Calculated properties

We ran DFT-PBE on CdHgZnSe3 [P3m1] and found that its VRH shear modulus G is 16.50 GPa, its aggregate Young's modulus Y (VRH) is 44.28 GPa, its C11 is 70.70 GPa, its C12 is 34.01 GPa, its C13 is 31.88 GPa and its C33 is 83.73 GPa.

When Sr3MnVO6 [R-3c] is calculated with PBE+U, the maximum spin magnetic moment on a single atom is 4.550 μB.

We ran DFT-PBEsol on TiNi3 [Pm-3m, #221] (in the FeNi3 lattice) and found that its wavenumber of the lowest-lying optical phonon at the Brillouin zone centre (negative if imaginary) is 228.7 cm⁻¹.

We ran DFT-PBE on LaLuAl2O6 [R32, #155] and found that its E_f is -3.3 eV atom⁻¹.

We ran DFT-r2SCAN on Ga3Al3As5Sb [Cm, #8] and found that its hole conductivity effective mass (directional harmonic mean) is 0.194 mₑ.

When Mn9Co3O16 [P-4m2, #115] is calculated with DFT-r2SCAN, the maximum spin magnetic moment on a single atom is 4.400 μB.

We ran DFT-r2SCAN on MnFeO3 [R3c] (at 6 GPa) and found that its calculated energy band gap is 0.0 eV.

We ran DFT-r2SCAN on In4GaAlSb6 [P3m1, #156] (remark: doubtful) and found that its VRH shear modulus G is 16.53 GPa, its aggregate Young's modulus Y (VRH) is 44.30 GPa, its C11 is 65.87 GPa, its C12 is 47.93 GPa, its C13 is 22.55 GPa and its C33 is 97.02 GPa.

When Be2YN2Cl [P-6m2, #187] ((0001)-plane biaxial strain: +1.6%) is calculated with DFT-PBE, the me* is 1.11 mₑ.

We ran DFT-PBEsol on sodium lanthanum oxide (NaLaO2) [R-3m, #166] and found that its me* is 0.45 mₑ.

When Ga2S2Te [I4_1md, #109] is calculated with DFT-PBEsol, the V/N is 25 Å³/atom.

When Ga7AlSb2As6 [R3, #146] is calculated with PET-OMAD-S (machine-learned potential), the V/N is 22 Å³/atom.

When CoNi2Cu [P4mm, #99] is calculated with DFT-PBE, the total magnetic moment per atom is 0.7 μ_B/atom.

We ran DFT-r2SCAN on Ti8Si5Ge3 [P2/m, #10] and found that its near-Fermi-level density of states (DOS, window half-width ≈ 0.4 eV) is 0.512 states/eV per atom.

We ran SevenNet-0 (machine-learned potential) on Co2PdPtNi2 [P3m1, #156] (+0.8% strain applied along the [0001] axis) and found that its strain energy is 0.753 meV/atom and its applied uniaxial stress (σ > 0 for tension) is 2.401 GPa.

When CuSbF2Cl2 [Pmn2_1, #31] is calculated with SevenNet-l3i5+D3(BJ) (machine-learned potential), the V/N is 18 Å³/atom.

When cadmium iron oxide (CdFe2O4) [I4_1/amd, #141] (+2% equibiaxial strain in (001), other strain components zero) is calculated with DFT-PBEsol, the maximum spin magnetic moment on a single atom is 3.739 μB, the strain energy is 8.163 meV/atom and the average in-plane stress (σxx + σyy)/2 (tensile > 0) is 5.842 GPa.

We ran RPBE on cubic strontium titanium trioxide ((111)-plane biaxial strain: +2%) and found that its strain energy is 10.22 meV/atom and its average in-plane stress (σxx + σyy)/2 (tensile > 0) is 6.290 GPa.

When Cd2Co12Si7 [P-6, #174] is calculated with DFT-PBE, the maximum spin magnetic moment on a single atom is 0.720 μB.

We ran DFT-PBE on scandium(III) fluoride (ScF3) [Pnma, #62] (in the YF3 lattice) and found that its calculated energy band gap is 5.3 eV.

We ran MACE-MPA-0 (machine-learned potential) on FeNi2 [Fd-3m, #227] and found that its V/N is 12 Å³/atom.

We ran DFT-PBE on L10 MnIr [P4/mmm] and found that its volumetric mass density is 15.48 g/cc, its mean NN distance is 2.632 angstrom, its a is 2.710 angstrom, its lattice parameter c is 3.608 angstrom and its ⟨dNN⟩ (Ir site, 12-fold coordination) is 2.658 angstrom. When MnIr (P4/mmm) is measured, a = 2.726, c = 3.643 Å (diffraction).

When HfNb3Si4 [Pmmm, #47] (at 16 GPa) is calculated with DFT-PBEsol, the longest Si–neighbour distance in the first coordination sphere is 2.915 angstrom and the ΔV/V0 is -8.057 %.

We ran DFT-r2SCAN on Ga2PAs [P3m1] (+1.5% biaxial strain in the (0001) plane) and found that its me* is 0.16 mₑ.

When In3SbP2 [I-4m2, #119] ((110)-plane biaxial strain: -1.5%) is calculated with DFT-PBE, the strain component in the direction normal to (110) is 1.583 %.

When HfZrTi2Re8 [P3m1, #156] is calculated with PET-OMat-S (machine-learned potential), the bulk modulus K is 255 GPa.

When ReFeCoNi [Pmmm, #47] is calculated with WC (remark: not the ground state), the near-Fermi-level density of states (DOS, window half-width ≈ 0.2 eV) is 1.356 states/eV per atom, the mean carrier speed at the Fermi energy is 2.288 10⁵ m/s, the degree of spin polarisation around EF is 7.04 % and the maximum spin magnetic moment on a single atom is 0.811 μB.

When HfSnO4 [Imma] is calculated with MACE-MPA-0 (machine-learned potential), the V/N is 16 Å³/atom.

When Co2RuSi [Fm-3m, #225] is calculated with MACE-MPA-0 (machine-learned potential), the E_f is 0.0 eV atom⁻¹.

When MoSeTe [R3m] is calculated with DFT-HSE06, the calculated energy band gap is 1.0 eV.

When Cd5SeTe4 [R3m, #160] is calculated with Stillinger-Weber (force field) (remark: without LO-TO splitting), the maximum zone-center phonon frequency (no LO-TO splitting) is 234 cm⁻¹.

When cerussite (PbCO3) [Pnma] (+2% biaxial strain in the (001) plane) is calculated with DFT-PBE, the a is 6.408 angstrom, the b-axis lattice constant is 5.342 angstrom, the lattice parameter c is 8.387 angstrom, the volumetric mass density is 6.183 g/cc, the mean NN distance is 1.556 angstrom and the distance from lead to the closest atom in its first coordination shell is 2.570 angstrom. In experiments on PbCO3 (oP20, Pnma), a = 5.19 Å (on the paper's own axes). In experiments on unstrained PbCO3 (cerussite, Pnma), the density is 6.6 g/cm³ (specific gravity).